compound & symmetry & system & theory & remark & result & lab value \\
\hline
GeSb2S4 & R3m & +0.5% uniaxial strain along [0001] & LDA & - & mean atomic volume 21.6 Å³ per atom & - \\
wurtzite SiGe & P63mc & -2.4% uniaxial strain along [0001] & LDA & - & mean atomic volume 20.2 Å³ per atom & - \\
2H-CuInO2 & P63/mmc & - & PET-MAD-S 1.6 (machine-learned potential) & - & mean atomic volume 13.6 Å³ per atom & CuInO2 (R-3m): volume = 13.60 Å³/atom (diffraction) \\
GaScO3 & P3m1 & on the lattice of AlScO3 & PBE & - & theoretical electronic band gap 2.10 eV & - \\
InAl2P3 & P3m1 & - & PET-MAD-S 1.6 (machine-learned potential) & - & C44 34.64 GPa; Poisson's ratio νH in the Hill approximation 0.274; Vickers hardness (empirical model) 5.965 GPa; aggregate compressional wave velocity VP 6.237 km/s; shear sound speed (polycrystalline) 3.478 km/s; elastic Debye temperature θD 410.4 K & - \\
h-boron nitride & P63/mmc & +1.5% uniaxial strain along [0001] & LDA & doubtful & orientationally averaged effective hole mass (harmonic average) 1.099 m0 & - \\
2H-tungsten ditelluride & - & - & optB88-vdW & - & mean atomic volume 26.9 Å³ per atom & - \\
magnesium iodide (MgI2) & R-3m & -1.5% biaxial strain in the (0001) plane & PBEsol+D3(BJ) & - & strain energy 2.989 meV atom⁻¹; mean biaxial stress (tension positive) -1.047 GPa & - \\
In2PCl & Pmn21 & - & PBE & - & orientationally averaged effective hole mass (harmonic average) 0.499 m0 & - \\
ordered Hf0.25Zr0.75N & P-3m1 & P-3m1 order with 25% unlike pairs & PW91 & doubtful: it includes the strain energy of another functional's geometry & ΔE relative to the P-6m2 configuration 0.083 meV atom⁻¹ & - \\
LiV2O4 spinel & - & -4.5% uniaxial strain along [001], other dimensions held & PBEsol & - & average nearest-neighbor distance 1.876 Å; minimum first-shell distance around V 1.935 Å; first-shell V bond distance (max.) 1.949 Å & - \\
GaAlSb2 & Cm & -0.8% uniaxial strain along [001] & r2SCAN+rVV10 & - & orientationally averaged effective hole mass (harmonic average) 0.179 m0 & - \\